Task: estimate the r2SCANh result for CsRbCaBr4 (#107) (on the lattice of CsRbCaCl4).
Answer: computed band gap 5.9 eV

When unstrained GaP0.6As0.4 (alloy, F-43m) is measured, the band gap is 2.1 eV (300 K).
Task: estimate the HSE result for ordered GaP0.6As0.4 (#160) (on the lattice of In5P3As2).
Answer: computed band gap 0.2 eV

Task: estimate the rMS-RPBEl result for KBrF6 (#148) (on the lattice of KClF6) (remark: doubtful: this method may have relaxed the cell to another structure than the given one).
Answer: computed band gap 4.0 eV

Q: What does v2-sregTM give for Sn2WMoS8 (P3m1)?
A: The computed band gap is 0.0 eV.

Q: What does HISS give for ordered ZrIn0.5Al0.5 (#123)?
A: The computed band gap is 0.0 eV.

Task: estimate the r²SCAN result for Ti2V (#63).
Answer: computed band gap 0.0 eV

Task: estimate the HSE12 result for Ga4BP4Sb (#160) (at 3 GPa).
Answer: computed band gap 0.0 eV

Q: What does DSH give for NiPtAg2O4 (#10) (+1.5% uniaxial strain along [010]) (remark: doubtful: the k-points may have missed a band edge, or a crossing of bands)?
A: The computed band gap is 2.2 eV.

Task: estimate the HSE12s result for Eu2CdBi2 (Cmc21) (remark: doubtful: it relaxed to a cell whose proportions differ from the given one's by over 8%).
Answer: computed band gap 0.4 eV

Task: estimate the HSE result for K3AlP2 (#72) (+2.4% biaxial strain in the (001) plane, other dimensions held).
Answer: computed band gap 1.4 eV

Task: estimate the HSE result for ordered Ge0.625Si0.375 (#6).
Answer: computed band gap 0.8 eV

When unstrained SnTe (rock salt) is measured, the band gap is 0.18 eV (300 K, direct).
Q: What does DFT-LDA give for SnTe (Pnma) (-3% biaxial strain in the (100) plane)?
A: The computed band gap is 0.0 eV.

Task: estimate the HISS+SOC result for MgAg2Zn3 (P6/mmm) (on the lattice of MgPd2Zn3).
Answer: computed band gap 0.0 eV

Task: estimate the HSE result for ordered Zr1.5Ti1.5C2 (#5).
Answer: computed band gap 0.0 eV

Task: estimate the HSE result for LaAgGa6 (#123).
Answer: computed band gap 0.0 eV

Q: What does HSEsol give for Ir4PdAuZn6 (#139) (+1% uniaxial strain along [001])?
A: The computed band gap is 0.0 eV.

Task: estimate the GGA-PBEsol result for Pb2MgSSe2 (#44) (+1.5% uniaxial strain along [100], other dimensions held).
Answer: computed band gap 0.5 eV

Task: estimate the HSE06+D3(BJ) result for TiPtS4 (#164).
Answer: computed band gap 0.4 eV

Q: What does r2SCAN+SOC give for Hf3ZrGe4Sb4 (I4mm) (at 3 GPa)?
A: The computed band gap is 0.0 eV.

Q: What does OFR2 give for ordered Hf0.25Ti0.75 (#123)?
A: The computed band gap is 0.0 eV.

Q: What does GGA-PBEsol give for Zr4HfGa (P4/mmm)?
A: The computed band gap is 0.0 eV.

Q: What does PBE0 give for ordered Sc0.5Al0.5N (#156) (at 7.5 GPa)?
A: The computed band gap is 5.3 eV.

Task: estimate the GGA-PBEsol result for ZnIr2S4 (#227) (on the lattice of ZnIr2Se4).
Answer: computed band gap 0.7 eV

Task: estimate the GGA-PBEsol result for BSiSbN4 (#146).
Answer: computed band gap 2.4 eV

Measurements on WP2 (Cmc21) find a band gap of 0 eV (a metal, no gap).
Task: estimate the HSEsol result for WP2 (C2/m).
Answer: computed band gap 0.0 eV

Task: estimate the HSEsol result for Ga2AlN2P (#156) (+2% biaxial strain in the (11-20) plane).
Answer: computed band gap 0.0 eV

Task: estimate the M06 result for InGaAl2P2Sb2 (P2) (+2.4% biaxial strain in the (001) plane, other dimensions held).
Answer: computed band gap 1.2 eV

Task: estimate the HSEsol result for Hf3Pt2 (#12).
Answer: computed band gap 0.0 eV

Task: estimate the HSEsol result for KInO2 (#160).
Answer: computed band gap 3.8 eV

Task: estimate the DD-PBE0 result for BaSrLuAsO6 (F-43m).
Answer: computed band gap 6.0 eV

Q: What does GGA-PBEsol give for NaYSeTe (#24) (+1.6% biaxial strain in the (001) plane, other dimensions held) (remark: doubtful: it relaxed to a cell whose proportions differ from the given one's by over 8%)?
A: The computed band gap is 1.9 eV.

Q: What does HSE give for LaInTe2 (#160)?
A: The computed band gap is 0.9 eV.